DFT results

PBEsol gives C11b Cr2Al (I4/mmm) (+1% uniaxial strain along [110]) a D(E) averaged from about 0.2 eV below to about 0.2 eV above E$_{F}$ of 0.848 states/eV per atom, a ⟨v$_{F}$⟩ of 2.715 10⁵ m/s, an E$_{strain}$ of 1.184 meV per atom and a uniaxial stress (tension positive) of 3.125 GPa.
MACE-MPA-0 (machine-learned potential) predicts that tetragonal Cs$_{2}$AuInI$_{6}$ (No. 123) has an elastic constant C$_{44}$ of 5.99 GPa, a Hill-averaged Poisson ratio of 0.314, an isotropic aggregate V$_{P}$ of 2.361 km s⁻¹, a polycrystalline transverse sound velocity of 1.230 km s⁻¹ and a θ$_{D}$ from the mean sound velocity of 116.2 K.
PET-OMat-S (machine-learned potential) predicts that monoclinic Hf$_{2}$Zr$_{2}$AuCu (No. 12) ((010) in-plane biaxial strain of -4.5%) has a volume of 19.3 A^3/atom.
LDA predicts that rhombohedral RuNbN$_{2}$ (No. 166) (using the CrNbN$_{2}$ cell parameters) has a D(E) averaged from about 0.2 eV below to about 0.2 eV above E$_{F}$ of 0.379 states/eV per atom and a ⟨v$_{F}$⟩ of 5.568 10⁵ m/s.
r²SCAN gives Ge2ZrSiO6 (Pmm2) (on the lattice of Ge2ZrTiO6) an electron effective mass m* of 0.43 m_0.
PBE predicts that a sheet of LuLaTe6 (-0.75% biaxial strain in its plane) (remark: doubtful) has a D(E) averaged from about 0.2 eV below to about 0.2 eV above E$_{F}$ of 0.238 states/eV per atom.
PBE predicts that monoclinic Sc$_{2}$InN$_{3}$ (No. 12) (C2/m site ordering, fraction of unlike pairs = 50%) has a formation enthalpy of -1.13 eV/atom.
In the lab, WO3 (P21/c) shows a band gap of 2.7 eV (n-type). HSE06@PBE predicts that ReO3-type tungsten trioxide has a theoretical electronic band gap of 2.18 eV.
Experimentally, Se (P3121) has a volume of 26.10 Å³/atom (diffraction). LDA gives trigonal selenium (No. 152) a volume of 22.8 A^3/atom.
HSEsol gives rhombohedral NaYbTe$_{2}$ (No. 166) (remark: 4f levels left out) a theoretical electronic band gap of 1.91 eV.
PBE predicts that NiAs-type molybdenum mononitride (No. 194) ((0001) in-plane biaxial strain of +0.5%) has a D(E) averaged from about 0.2 eV below to about 0.2 eV above E$_{F}$ of 0.487 states/eV per atom, a ⟨v$_{F}$⟩ of 6.807 10⁵ m/s, an E$_{strain}$ of 0.895 meV per atom and a mean in-plane normal stress in the tension-positive convention of 3.181 GPa.
PET-OMat-S (machine-learned potential) gives Nb3V2N5 (I4/mmm) a volume of 10.3 A^3/atom.
Experimentally, Sb2O3 (Fd-3m) has a volume of 17.10 Å³/atom (diffraction). PW91 gives trigonal antimony trioxide (No. 164) a volume of 14.8 A^3/atom.
Measurements on unstrained K2SnBr6 (phase not stated) find a density of 3.783 g/cm³. PBE gives tetragonal K2SnBr6 (P4/mnc) (+2.4% biaxial strain in the (001) plane) an a of 7.732 angstrom, a lattice parameter c of 10.96 angstrom, a density of 3.430 g/cm3, a mean NN distance of 2.840 angstrom, a d$_{min}$(Sn–first shell) of 2.647 angstrom and a d$_{max}$ from Sn to its first coordination shell of 2.660 angstrom.
PBE predicts that monoclinic NbMo$_{3}$ (No. 10) has a D(E) averaged from about 0.2 eV below to about 0.2 eV above E$_{F}$ of 0.495 states/eV per atom and a ⟨v$_{F}$⟩ of 7.023 10⁵ m/s.
PBE+D3(BJ) predicts that HfTiS4 (P-3m1) (+2% biaxial strain in the (0001) plane) has an a of 3.569 angstrom, a lattice parameter c of 11.18 angstrom, a density of 4.775 g/cm3, a mean NN distance of 2.496 angstrom, a d$_{min}$(S–first shell) of 2.459 angstrom and a d$_{max}$ from S to its first coordination shell of 2.534 angstrom.
PET-MAD-S 1.6 (machine-learned potential) predicts that Ga2NP (P-4m2) (-3.6% uniaxial strain along [100], other dimensions held) has a lowest zone-centre optic mode frequency (negative when imaginary) of 134.7 cm^-1.
PBE predicts that hexagonal Co$_{2}$NiCu (No. 187) has a net spin moment of 1.00 μB/atom.
When Cu2O (Pn-3m) is measured, the band gap is 2.0 eV (0 K). revPBE predicts that cubic cuprous oxide (No. 224) has a theoretical minimum direct band gap of 0.397 eV.
Experiment gives unstrained HgTe (F-43m) a longitudinal speed of sound of 2.76 km/s (298 K). Experiment gives unstrained HgTe (zinc blende, F-43m) a Debye temperature of 142 K (from elastic constants). PBE gives cubic mercury telluride (No. 216) (using the CdTe cell parameters) (remark: doubtful) an isotropic aggregate V$_{P}$ of 2.669 km s⁻¹, a polycrystalline transverse sound velocity of 1.268 km s⁻¹ and a θ$_{D}$ from the mean sound velocity of 127.7 K.
PBEsol gives ScInN2 (P4/mmm) (-0.75% uniaxial strain along [001]) (remark: doubtful) a hole effective mass (harmonic mean over directions) of 0.512 m_0.
PET-OMat-S+D3(BJ) (machine-learned potential) gives trigonal ordered WS$_{0.5}$Se$_{1.5}$ (No. 164) (under 0.5 GPa) a volume of 19.2 A^3/atom.
PET-OMat-S+D3(BJ) (machine-learned potential) predicts that monoclinic Sc$_{6}$Se$_{2}$Te$_{7}$ (No. 12) has a bulk elastic modulus of 32 GPa.
PBEsol predicts that alpha-alane (aluminum hydride) (uniaxially strained by +2% along [0001]) has an electron effective mass m* of 0.31 m_0.